{"compound": "TaNbMoP3", "space_group": "Amm2", "method": "rSCAN", "density of states within about 0.4 eV of the Fermi energy [states/eV per atom]": 0.348}
{"compound": "ordered W0.5Mo0.5", "system": "thin film exposing the (100) face, roughly 8 Å in thickness, outermost Mo sites occupied by Nb", "method": "PBE", "average nearest-neighbor distance [Å]": 2.676, "thickness d from the bottommost to the topmost atom [Å]": 6.426, "distance from a substituted site to the nearest host atom in the film [Å]": 2.756}
{"compound": "K2PdBr3Cl", "space_group": "Amm2", "method": "LDA", "remark": "doubtful", "m_h* (harmonic average over directions) [m_e]": 3.031}
{"compound": "Ta3Hf2(100) surface", "space_group": "C2/m", "system": "film thickness 13.8 Å", "method": "LDA", "vacuum work function [eV]": 3.61}
{"compound": "K2SeS2", "space_group": "Cmc21", "method": "HSE06+D3(BJ)", "theoretical band-gap energy [eV]": 1.87}
{"compound": "Sn2GeSSe5", "space_group": "Cm", "system": "2D form, 3L", "method": "LDA", "remark": "doubtful", "valence band maximum below the vacuum level [eV]": 6.14}
{"compound": "GaAsP2Se6", "space_group": "R3", "system": "sheet, 1 layer", "method": "HSE06@PBE", "conduction band minimum below the vacuum level [eV]": 3.99}
{"compound": "kyanite (Al2SiO5)", "system": "Zn substituting for Al (ZnAl) (site 2 of 4), 1 of 8 replaced", "method": "PBE", "unit-cell edge length a [Å]": 5.704, "b-axis lattice constant [Å]": 7.258, "cell parameter along the c axis [Å]": 7.947, "avg. dopant–NN distance (6 neighbors) [Å]": 2.058, "per-atom volume change ΔV/V_0 [%]": 2.098}
{"compound": "YIn2AlO6", "space_group": "R3", "system": "neutral H interstitial, 40-atom cell, from the pure elements", "method": "r²SCAN", "E_form [eV]": 2.14}
{"compound": "PdCo2(100) surface", "space_group": "Immm", "system": "film thickness 5.2 Å", "method": "PBEsol", "surface formation energy [J m⁻²]": 2.32}
{"compound": "hafnium diselenide", "space_group": "P-3m1", "system": "P substituting for Se (PSe), (0001)-oriented, in-plane biaxial strain of -0.75%, 1 of 18 sites doped", "method": "LDA", "remark": "doubtful: it includes the strain energy of another functional's geometry", "substitutional energy [eV]": 1.72}
{"compound": "NbMoAlC", "space_group": "P-6m2", "method": "PBE", "density of states within about 0.4 eV of the Fermi energy [states/eV per atom]": 0.476}
{"compound": "ordered Cd0.25Mg0.75O(010) surface", "space_group": "Cm", "system": "film thickness 5.1 Å", "method": "PBE", "theoretical lowest direct bandgap [eV]": 1.931}
{"compound": "PtSSe", "space_group": "P-3m1", "system": "Cl substituting for S, 1 in 8", "method": "PBE+D3(BJ)", "unit-cell edge length a [Å]": 3.681, "cell parameter along the c axis [Å]": 9.624, "avg. dopant–NN distance (3 neighbors) [Å]": 2.561, "per-atom volume change ΔV/V_0 [%]": 1.556}
{"compound": "chalcopyrite copper gallium sulfide(110) surface", "space_group": "I-42d", "system": "film thickness 9.5 Å", "method": "rVV10", "theoretical lowest direct bandgap [eV]": 1.125, "experiment": "bulk CuGaS2 (chalcopyrite, I-42d): band gap = 2.43 eV"}
{"compound": "alpha-germanium selenide", "system": "2D form, 4L", "method": "HSE06@PBE", "theoretical lowest direct bandgap [eV]": 1.333, "experiment": "GeSe (Pnma): smallest direct gap = 1.52 eV (nanostructure, 4 layers, diffuse reflectance)"}
{"compound": "brannerite-type thorium titanate", "method": "HSE06", "theoretical band-gap energy [eV]": 4.61}
{"compound": "Nb2Zr(010) surface", "space_group": "Fmmm", "system": "film thickness 9.9 Å", "method": "r²SCAN+SOC", "remark": "doubtful", "density of states at the Fermi energy [states/eV per atom]": 1.476}
{"compound": "magnesium germanium nitride(11-20) surface", "space_group": "P3m1", "system": "film thickness 12.8 Å", "method": "r²SCAN", "conduction band minimum below the vacuum level [eV]": 3.79}
{"compound": "O3I", "space_group": "P-1", "system": "2D form, 1L", "method": "PBE+D3(BJ)", "conduction band minimum below the vacuum level [eV]": 6.11}
{"compound": "SnZrBa2O6", "space_group": "P4/mmm", "system": "Sc substituting for Zr (ScZr), 1 of 4 replaced", "method": "PBE", "remark": "doubtful", "total spin moment m_s of the cell [μB]": 0.433, "maximum local spin moment [μB]": 0.027}
{"compound": "GaB2As3", "space_group": "P3m1", "system": "neutral Li interstitial, 24-atom cell, from the pure elements", "method": "PBEsol", "E_form [eV]": 0.98}
{"compound": "CoSBr", "space_group": "Pmmn", "system": "2D form, 1L", "method": "rVV10", "enthalpy of formation [eV per atom]": -0.53}
{"compound": "AlIn3N3P", "space_group": "Pm", "system": "neutral N vacancy defect (VN) (site 1 of 3), calculated in a cell of 32 atoms", "method": "PBEsol", "average outward displacement of the defect's nearest neighbors [Å]": 0.210, "largest atomic shift in the host crystal [Å]": 0.521}